1. (001)-oriented Li₃Sr₂Sn₅ surface (Ibam, No. 72): r²SCAN surface energy 0.58 J/m2
2. C₆O₂F₄ (P2₁/c, No. 14), gap: G0W0: G0W0@r2SCAN calculated smallest direct gap from G₀W₀, neglecting the electron–hole interaction 4.38 eV
3. Ba₂ZnTeO₆ (Fm3̄m, No. 225): HSE calculated Eg 2.71 eV [expt.: Ba2ZnTeO6 (12-layer polytype, R-3m): band gap 3.52 eV (powder, UV-visible absorption)]
4. Dy₃Al (P6₃/mmc, No. 194): r²SCAN E_form -0.25 eV per atom
5. YRh₃C (Pm3̄m, No. 221): r²SCAN magnetic moment per atom 0.00 Bohr magnetons per atom
6. (110)-oriented Fe₄Si surface (I4/m, No. 87): r²SCAN surface energy 2.28 J/m2
7. ordered CdTe₀.₅S₀.₅ (P3m1, No. 156): r2SCAN+rVV10 density 5.39 g/cm³, decomposition energy ΔEd (compound minus competing phases) 52 meV atom⁻¹, cohesive energy of the solid 2.66 eV per atom
8. Hf₄Co₇Ge₆ (Im3̄m, No. 229): r²SCAN lowest antisite pair formation energy 2.39 eV
9. Sr₃Zr₂O₇ (I4/mmm, No. 139): HSE electron Fermi-surface complexity factor calculated with the HSE06 hybrid functional 2.6, HSE06 electron effective mass along the lightest direction 0.36 m₀, HSE06 conduction-band effective mass in the heavy-mass direction 37.39 m₀, HSE06 minimum direct CB1–CB2 splitting near the CBM 0.17 eV, assured electron Fermi-surface complexity factor Nv*K* at the HSE06 level 2.6, assured HSE06 electron DOS effective mass 1.02 m₀
10. Er₂MgTe₄ (Fd3̄m, No. 227), interstitial hydrogen: the study of a defect (r2SCAN+rVV10, against HSE06's band edges) ΔHf of the defect at EF = E_VBM + Eg/2 in its most favorable growth limit 1.66 eV, defect formation energy of interstitial hydrogen in the +1 charge state for EF at the top of the valence band 1.01 eV
11. Zr2NiAl3 (R-3m), (20-25) surface: r2SCAN+rVV10 surface energy 2.28 J/m2
12. CaAl₂O₄ (P2₁/m, No. 11): a hybrid's calculation of manganese's light (HSE06 ΔSCF on r2SCAN+U's structure, scaled to measurement) emission energy Eem of Mn²⁺ 1.826 eV
13. Ba7Cu16CrO16 (I-42m): r2SCANh maximum local moment m_max 3.21 μ_B, magnetization 0.07 T
14. AlSbTe (Pnma, No. 62): r2SCAN+rVV10 bulk modulus K 27 GPa
15. Ho₅Os₂Te₂ (Cmcm, No. 63): r²SCAN (remark: 4f moments left out) magnetic moment per atom 0.00 Bohr magnetons per atom
16. VO (Pmmn, No. 59): r2SCAN+U bulk modulus K 180 GPa
17. BiSb₃Te₃ (R3m, No. 160): r2SCAN+rVV10 magnetic moment per atom 0.00 Bohr magnetons per atom
18. GeSi2O6 (C2/c), (11-1) surface: GGA-PBEsol surface energy 0.54 J/m2
19. (211)-oriented Y₁₆Al₁₅TiO₄₈ surface (P1̄, No. 2): r²SCAN surface energy 1.77 J/m2
20. Ru2B3 (P63/mmc), (0001) surface: the study of adsorption in HSE06 (starting from r2SCAN's structures) HSE06 adsorption energy of H -1.279 eV, ΔE_ads(CO) at the HSE06 level -2.36 eV, HSE06 adsorption energy difference E_ads(H) − E_ads(CO) 1.08 eV
21. ilmenite-type ZnGeO₃, ion: O, by: vacancy, directions: 3: a search for hops corrected in HSE06 (with a learned potential, which alone relaxed some or all structures) O vacancy migration barrier for 3D diffusion (HSE06) 2.13 eV
22. Hg12Cd11VO24 (C2/m): r²SCAN (remark: the magnetic order is undecided) magnetic moment per atom 0.00 Bohr magnetons per atom
23. ZnBeSi₂N₄ (I4̄, No. 82): HSE06 with spin-orbit coupling where it matters, at 300 K hole density-of-states effective mass (HSE06) 5.11 m₀
24. GeW17Se36 (P-6m2): r2SCAN+rVV10 elastic shear modulus 36 GPa, Young's modulus 87 GPa